formula	symmetry	case	theory	remark	result	observed
Cd₂MnO₃	P3̄m1	-	PET-OMat-S (machine-learned potential)	-	mean atomic volume 12.9 Å3/atom	-
Nb₇Ge	I4/mmm	-	SOGGA11	-	DOS within ~0.2 eV of E_F 1.095 states/eV per atom	-
Li₂RhO₃	Immm	-	OFR2	-	calculated band gap 0.00 eV	-
K₂NaAg₃C₆	C2/m	-	DFT (r2SCAN)	-	formation energy from the elements 0.28 eV/atom	-
beta′-MoO₃	-	-	DFT (r2SCAN)	-	smallest first-neighbour distance of molybdenum 1.726 angstrom; maximum first-shell bond length around molybdenum 2.269 angstrom	-
BaSCl	C2/m	-	SevenNet-l3i5 (machine-learned potential)	doubtful: it relaxed to a cell whose proportions differ from the given one's by over 8%	formation energy from the elements -1.94 eV/atom	-
Ba₂TcSe₄	I4/mmm	-	SevenNet-l3i5 (machine-learned potential)	doubtful: it relaxed to a cell whose proportions differ from the given one's by over 8%	formation energy from the elements -1.16 eV/atom	-
ZrNi2	Fd-3m	-	MS2	-	DOS within ~0.2 eV of E_F 0.957 states/eV per atom	-
AuPbBi	F4̄3m	-	MACE-MPA-0 (machine-learned potential)	-	lowest ω_opt(Γ) (< 0 if imaginary) 63.40 1/cm	-
Ti₆CoPt	I4/mmm	-	hybrid DFT (HSE06)	-	DOS within ~0.2 eV of E_F 0.835 states/eV per atom	-
Ba₃In₂O₅Se	P4/mmm	-	DFT (PBEsol)	-	lowest ω_opt(Γ) (< 0 if imaginary) 35.62 1/cm	-
Ag₃SO₄F	P4̄3m	-	DFT (PBEsol)	-	static ε_r 9.8	-
SnSe	P6₃/mmc	-	TM	-	mean atomic volume 26.1 Å3/atom	SnSe (Fm-3m): volume = 27.27 Å³/atom (diffraction)
TlH2N	P21/m	+0.5% biaxial strain in the (001) plane	r2SCAN-L	-	direction-averaged hole mass m_h (harmonic mean) 0.858 m_0	-
La₃Ni₂N₆	I4/mmm	-	DFT (PBEsol)	not the ground state; doubtful	DOS within ~0.4 eV of E_F 0.904 states/eV per atom	-
Na₄WO₅	I4	-	AM05	-	mean atomic volume 13.0 Å3/atom	-
IrCu₃Al₃	R3m	-	hybrid DFT (HSE06)	-	formation energy from the elements -0.26 eV/atom	-
RhAuCd₂In₂	P4/mmm	-	MACE-MPA-0 (machine-learned potential)	-	formation energy from the elements -0.19 eV/atom	-
Hf₂Ti₂NbN₅	R3̄m	-	r2SCAN+SOC	-	mean atomic volume 10.6 Å3/atom	-
Ga₂Al₅P₇	R3m	under uniaxial strain of +2% in the [112̄0] direction	GFN1-xTB (tight binding)	-	E_strained − E_unstrained 2.616 meV per atom; axial stress under uniaxial loading (tensile positive) 1.915 GPa	-
pyrite-type GeN2	Pa-3	-	DFT (PBEsol)	-	onset energy of strong light absorption (abs. coeff. 10/μm) 3.458 eV; reflectance R at λ = 589 nm 23.38 %; n at 589 nm 2.872; extinction coefficient at 589 nm 0.000; n at 193 nm 2.380; extinction coefficient at 193 nm 1.743	-
PdAgZnIn	F4̄3m	-	DFT (r2SCAN)	-	a-axis length 6.427 angstrom; ρ 9.872 g/cm^3; average nearest-neighbor distance 2.783 angstrom	-
Mg₃Cu₄Sn	I4/mmm	-	PET-OMat-S (machine-learned potential)	-	VRH shear modulus G 29.86 GPa; isotropic Young's modulus in the Voigt–Reuss–Hill (VRH) scheme 78.91 GPa; elastic modulus C11 132.8 GPa; elastic modulus C12 22.72 GPa; elastic modulus C13 65.80 GPa; elastic modulus C33 88.83 GPa	-
CoPt₂Pd	P4/mmm	uudd state	DFT (PBEsol)	-	calculated band gap 0.00 eV	-
monoclinic NiCo₂Se₄	-	-	SevenNet-l3i5 (machine-learned potential)	-	formation energy from the elements -0.30 eV/atom	-
RuFeP₂	P2₁/m	-	DFT (PBEsol)	-	mean atomic volume 12.1 Å3/atom	-
SrPbCl₆	R3̄m	-	HSE06+D3	-	electron effective mass 0.38 m_0	-
ZrRuCoGa	F4̄3m	-	optPBE-vdW	-	formation energy from the elements -0.51 eV/atom	-
O	Cmcm	input structure: Cmcm, No. 63	DD-PBE0	-	calculated band gap 1.90 eV	-
Mg2Ga2Te2Se3	P-3m1	-	optPBE-vdW	-	VRH shear modulus G 14.27 GPa; isotropic Young's modulus in the Voigt–Reuss–Hill (VRH) scheme 36.78 GPa; elastic modulus C11 66.37 GPa; elastic modulus C12 32.90 GPa; elastic modulus C13 10.73 GPa; elastic modulus C33 38.54 GPa	-
AgPd₅Cd₂	I4/mmm	-	WC	-	DOS within ~0.2 eV of E_F 0.634 states/eV per atom	-
post-perovskite MgGeO3	Cmcm	+2% biaxial strain in the (100) plane	PET-OMAD-S (machine-learned potential)	-	mean atomic volume 9.5 Å3/atom	unstrained MgGeO3 (C2/c): volume = 10.88 Å³/atom (293 K, diffraction)